Q: What does r2SCAN+U give for LiFeMo2O8 (P-1)?
A: The calculated direct band gap is 2.85 eV.

Task: estimate the r2SCAN+rVV10 result for monoclinic CsCuTiSe3 (P21/m, #11).
Answer: b-axis hole effective mass 0.31 mₑ, hole effective mass along [001] 1.1 mₑ and hole effective mass perpendicular to the bc plane 38 mₑ

Task: estimate the r²SCAN result for trigonal LiTlHfF6 (P-31c, #163).
Answer: average Bader volume of Li 3.0 Å3, average Bader volume of Tl 32.1 Å3, average Bader volume of Hf 9.8 Å3 and average Bader volume of F 16.7 Å3

Task: estimate the r²SCAN result for orthorhombic Ca4Ag3Ga (Pmm2, #25).
Answer: partial DOS of Ca 3d states at EF per eV and Ca atom 0.54, partial DOS of Ag 4d states at EF per eV and Ag atom 0.032, partial DOS of Ga 4s states at EF per eV and Ga atom 0.024 and partial DOS of Ga 4p states at EF per eV and Ga atom 1.21

Q: What does r²SCAN give for triclinic Li3Y2MnS6 (P-1, #2)?
A: The mean atomic volume is 19 Å^3/atom.

Q: What does r²SCAN give for tetragonal Au7InAl2 (I4/mmm, #139)?
A: The average Bader volume of Au is 22.4 Å3, the average Bader volume of In is 15.8 Å3 and the average Bader volume of Al is 5.6 Å3.

Task: estimate the r²SCAN result for tetragonal CrReAl (I4mm, #107).
Answer: closest Cr–Re contact distance 2.48 Å and closest Cr–Al contact distance 2.61 Å

Q: What does r2SCAN+U give for trigonal BaMnV2O8 (P-3, #147)?
A: The mh* (ab plane) is 7.1 mₑ and the hole effective mass along [001] is 3.3 mₑ.

Q: What does r²SCAN give for tetragonal MgTiNi2 (P4/mmm, #123)?
A: The CIE L* is 73, the a* (CIELAB colour) is -1, the b* is -2 and the CIELAB chroma is 2.

Task: estimate the r2SCAN+U result for FeZrSbO6 (P312).
Answer: mh* (ab plane) 2.7 mₑ and hole effective mass along [001] 16 mₑ

Q: What does r²SCAN give for La4Zn2S (C2/m)?
A: The maximum ρλ over the transport axes is 51.2 ×10⁻¹⁶ Ω m².

Q: What does r²SCAN give for hexagonal YZrB4 (P6/mmm, #191)?
A: The imaginary part of the interband dielectric function at 3 eV is 13 and the imaginary part of the interband dielectric function at 5 eV is 9.7.

Task: estimate the r2SCAN+rVV10 result for triclinic C2H18MgN2O12S2 (P-1, #2).
Answer: convex hull distance ΔE_hull 41 meV per atom, cohesive energy per atom 4.02 eV/atom and theoretical density 1.91 g cm⁻³

Task: estimate the r²SCAN result for ZrCu2Zn (Fm-3m).
Answer: mean atomic volume 15 Å^3/atom
Measurements on it find a volume of 14.75 Å³/atom (diffraction).

Q: What does r2SCAN+rVV10 give for orthorhombic Ba2BiAlTe5 (Cmc21, #36)?
A: The average Bader volume of Ba is 28.5 Å3, the average Bader volume of Bi is 26.7 Å3, the average Bader volume of Al is 9.1 Å3 and the average Bader volume of Te is 46.2 Å3.

Q: What does r²SCAN give for hexagonal YbAgGe (P-62m, #189)?
A: The average Bader volume of Yb is 16.4 Å3, the average Bader volume of Ag is 21.3 Å3 and the average Bader volume of Ge is 24.1 Å3.